Simulation summary

1. LiBiF$_4$ (R$\bar{3}$m): r2SCAN+D3(BJ) (remark: doubtful) electron effective mass m* 1.37 m₀
2. diamond-cubic Si, pressure: 1.5 GPa: DFT-LDA cell length a 5.373 Å, volumetric mass density 2.405 g/cm³, mean NN distance 2.327 Å, average of the 4 shortest interatomic distances from the Si site 2.327 Å; vs experiment: Si (cubic, Fd-3m) at ambient pressure: density = 2.33 g/cm³ (298 K); Si (diamond, Fd-3m) at ambient pressure: a = 5.43 Å (300 K)
3. ScInO3 (Cc), on the lattice of ScBiO3: r2SCAN+rVV10 (remark: doubtful) harmonic mean of the directional hole effective masses 1.740 m₀
4. rock-salt AgCl (Fm-3m), +2.4% biaxial strain in the (111) plane: PBE+D3(BJ) volume per atom 21 Å³/atom; vs experiment: unstrained AgCl (Fm-3m): volume = 21.33 Å³/atom (diffraction)
5. Nb$_2$CS$_2$, two-dimensional structure, ε$_{xx}$ = +3%, other strain components zero, x ∥ shortest lattice vector: DFT-LDA mean NN distance 2.310 Å, thickness t measured between outermost atomic centres 5.552 Å, minimum first-shell coordination distance d$_{min}$ of S 2.473 Å, maximum distance from S to its first-shell neighbors 2.484 Å
6. ordered Sn$_{0.1}$Si$_{0.4}$Ge$_{0.5}$ (I$\bar{4}$): DFT-LDA wavenumber of the lowest-lying optical phonon at the Brillouin zone centre (negative if imaginary) 100.7 cm^-1
7. Nb$_3$Ag (Pm$\bar{3}$m): DFT (PBEsol) volume per atom 17 Å³/atom
8. TaWS$_2$Se$_2$ (P$\bar{6}$m2), (0001) biaxial strain, ε = -1.5%: optB88-vdW N(E) within ~0.2 eV of E$_F$ 0.456 states/eV per atom, strain-induced change in total energy 6.882 meV per atom, direction-averaged in-plane stress σ$_{ip}$ (positive for tension) -3.688 GPa
9. Mn (Fm$\bar{3}$m): DFT (PBEsol) volume per atom 10 Å³/atom; vs experiment: Mn (I-43m): volume = 12.21 Å³/atom (298 K, diffraction)
10. YZnSi (P-62m): PET-OMat-S (machine-learned potential) B$_0$ 81 GPa
11. Ca$_4$Nb$_2$O$_9$ (P$\bar{3}$m1): SCAN (remark: doubtful) harmonic mean of the directional hole effective masses 1.719 m₀
12. HfPtSe$_4$ (P2/m), +1.5% [001] uniaxial strain, lateral dimensions fixed: mBJ calculated band-gap energy 0.5 eV
13. Hf3S2Se2Te2 (C2/m): DFT-LDA volume per atom 25 Å³/atom
14. beta-GaS (P6$_3$/mmc), initial space group P63/mmc: SevenNet-0+D3(BJ) (machine-learned potential) volume per atom 22 Å³/atom; vs experiment: volume = 21.57 Å³/atom (diffraction)
15. fluorite-type PtIn$_2$: DFT-LDA volume per atom 21 Å³/atom; vs experiment: volume = 21.37 Å³/atom (diffraction)
16. wurtzite GaN (P63mc): GFN1-xTB (tight binding) volume per atom 13 Å³/atom; vs experiment: volume = 11.52 Å³/atom (diffraction)